Computed values

| Compound | Space group | Case | Theory | Remark | Result | experimental value |
|---|---|---|---|---|---|---|
| Cu₂ZnSi₀.₅Ge₀.₅S₄ | Pmn2₁, #31 | random-alloy phase | HSE06 | - | computed SOC-corrected band gap 2.09 eV; computed band gap bowing parameter 0.52 eV | - |
| β-Mn-type Mo₃Al₂C | - | (110) slab, outermost layer 2 Mo, subsurface 2 Al | r2SCAN | - | γ_surf 2.23 J/m2 | - |
| Bi₂Ti₂O₇ (bismuth pyrotitanate) | C2/m, #12 | interstitial oxygen (Oᵢ), at the chemical potential limit most favorable to the defect | r²SCAN with HSE06 band edges | further charges may be stable | ΔH_f (E_F = E_VBM + E_g/2) -0.41 eV | - |
| V₂IrB₂ | Pnnm, #58 | neutral iridium vacancy (Vac_Ir), Ir-rich conditions | r2SCAN | - | formation energy without structural relaxation 3.03 eV; change in net magnetic moment 0.0 μB | - |
| Dy₃AgGeS₇ | P6₃, #173 | dysprosium vacancy (VDy) | r²SCAN with HSE06 band edges | further charges may be stable | unpaired electron count excluding 4f shells at charge +3 0.00; unpaired electron count excluding 4f shells at charge +1 0.00; unpaired electron count excluding 4f shells at charge -1 0.00; unpaired electron count excluding 4f shells at charge -2 1; unpaired electron count excluding 4f shells at charge -3 0.00 | - |
| SrCaCoF7 | Pnma | (100) surface, ending in F over CaF4, from the bulk band edges | r²SCAN+U | - | CBM depth below vacuum 5.92 eV | - |
| Zn2TiO4 | P4322 | neutral O vacancy, site 8d at 0.02 0.26 0.25, O-rich | r2SCAN | - | formation enthalpy 4.67 eV | - |
| CaPd3V4O12 | Im-3 | - | r2SCAN | - | volume per atom 10.1 Å³ per atom | volume 10.14 Å³/atom (300 K, diffraction) |